Calculated properties

La2Ni2O5 (P4_2/m) / TM / volume per atom: 13.1 Å³ per atom
SrCa3MgZn3 (Fmmm) / MACE-MPA-0 (machine-learned potential) / volume per atom: 27.8 Å³ per atom
In3GaTe3Se (Pm) / rev-vdW-DF2 / volume per atom: 33.3 Å³ per atom
Ti9Zn3CN2 (P-3m1) / r²SCAN+D3(BJ) / volume per atom: 13.6 Å³ per atom
SrPd2Si2 (I4/mmm) / SevenNet-l3i5 (machine-learned potential) / volume per atom: 18.8 Å³ per atom
Ru2P3N (Pm) / DFT (r2SCAN) / volume per atom: 13.2 Å³ per atom
LiGe2As3 (Imm2) / DFT (r2SCAN) / volume per atom: 23.0 Å³ per atom
Mg2ZnSSe2 (Cmc21) / DFT (PBEsol) / volume per atom: 23.6 Å³ per atom
Co3Pd (Pm-3m) / EAM (force field) / volume per atom: 12.3 Å³ per atom
ordered Sn0.5Si0.5C3 (I-4) / DFT (PBEsol) / volume per atom: 8.8 Å³ per atom
CuPt-ordered In0.5Ga0.5Sb / DFT (r2SCAN) / volume per atom: 32.1 Å³ per atom
CdSe (P42/mnm) / DFT (LDA) / volume per atom: 28.4 Å³ per atom; vs expt.: CdSe (P63mc): volume 28.05 Å³/atom (diffraction)
Mg5Pt3 (I4/mcm) / EAM (force field) (remark: doubtful: it relaxed to a cell whose proportions differ from the given one's by over 8%) / volume per atom: 18.8 Å³ per atom
Nb5VW4 (P4/mmm) / SevenNet-0 (machine-learned potential) / volume per atom: 16.8 Å³ per atom
Cu2NiSiO5 (C2/m) / DFT (PBEsol) (remark: doubtful) / volume per atom: 11.1 Å³ per atom
InB4Sb5 (Imm2) / SevenNet-l3i5 (machine-learned potential) / volume per atom: 20.8 Å³ per atom